Computed values

NaCo3Se6 (space group P-31m) by DFT-PBEsol => magnetic moment 0.00 Bohr magnetons per atom
monoclinic Li₃ScF₆ (space group C2) by DFT-r2SCAN => magnetic moment 0.00 Bohr magnetons per atom
HoYO2Br2 (space group P4/n) by r2SCAN+rVV10 => density 5.69 g/cm³
tetragonal GdCo₂B₂ (space group I4/mmm) by DFT-PBE => bulk modulus 141 GPa
tetragonal MnCl₂ (space group I4̄2d) by r2SCAN+U => largest atomic magnetic moment 4.33 μ_B, magnetisation μ_0M 0.00 T, lowest energy among non-FM spin configurations, referenced to FM -45.2 meV per magnetic atom
orthorhombic BaHfTe₃ (space group Pnma) by HSEsol => magnetic moment 0.00 Bohr magnetons per atom
Mg3SbN (space group Pm-3m) by DFT-r2SCAN => density 4.23 g/cm³, E_hull (compound itself excluded from the hull) -37 meV per atom, atomization energy per atom 3.25 eV atom⁻¹
tetragonal Na₂TlBi₅ (space group I4/mmm) by DFT-r2SCAN => E_f -0.14 eV atom⁻¹
rhombohedral Bi₂Ge₃Te₆ (space group R3̄m) by r2SCAN+D4 => cell volume per atom 30.4 Å³/atom; vs observed: Bi2Ge3Te6 (R3m): volume = 28.37 Å³/atom (diffraction)
rhombohedral KWF₇ (space group R3) by r2SCAN+U => magnetic moment 0.00 Bohr magnetons per atom
GeSiO4 (space group P-421m) by r2SCANh => calculated smallest direct gap 6.37 eV, density 2.97 g/cm³, E_hull (compound itself excluded from the hull) 63 meV per atom
rhombohedral Nb₅Al₄C₅N₄ (space group R3m) by DFT-r2SCAN => magnetic moment 0.00 Bohr magnetons per atom
monoclinic Li₄InSbO₆ (space group C2) by DFT-r2SCAN => magnetic moment 0.00 Bohr magnetons per atom
cubic Rb₂AgRhCl₆ (space group Fm3̄m) by HSEsol => calculated smallest direct gap 2.23 eV, density 4.01 g/cm³, E_hull (compound itself excluded from the hull) 10 meV per atom
Ca3Pb (space group Pm-3m) by DFT-r2SCAN => E_f -0.48 eV atom⁻¹
tetragonal CaZrNi₂Sb₂ (space group P4̄m2) by DFT-PBE => density 6.63 g/cm³, atomization energy per atom 4.51 eV atom⁻¹, DOS(E_F) 0.26 per eV per atom
orthorhombic Cr₂S₂IBr (space group Pmm2) by r2SCAN+rVV10 => density 4.34 g/cm³, E_hull (compound itself excluded from the hull) 9 meV per atom, atomization energy per atom 3.73 eV atom⁻¹
monoclinic YPaBr₈ (space group Cm) by r2SCAN+rVV10 => magnetic moment 0.00 Bohr magnetons per atom
NdCuO2 (space group R-3m), compare: mixture by DFT-PBE (remark: 4f levels left out) => DFT-PBE atomic volume 17.57 Å³/atom, energy of formation calculated with the PBE functional -2.226 eV atom⁻¹; vs observed: volume = 16.99 Å³/atom (diffraction)
orthorhombic TeO₃ (space group Pnna) by DFT-PBE => cell volume per atom 13.7 Å³/atom; vs observed: TeO3 (R-3c): volume = 11.27 Å³/atom (diffraction)
NdMnReO6 (space group Pc) by r2SCAN+U => density 6.73 g/cm³
cubic PbO (space group P2₁3) by r2SCAN+rVV10 => magnetic moment 0.00 Bohr magnetons per atom
tetragonal LiMg₂NTe (space group P4/mmm) by DFT-PBE => cell volume per atom 16.2 Å³/atom
LiGdSiS4 (space group I-4) by DFT-r2SCAN => E_hull (compound itself excluded from the hull) 52 meV per atom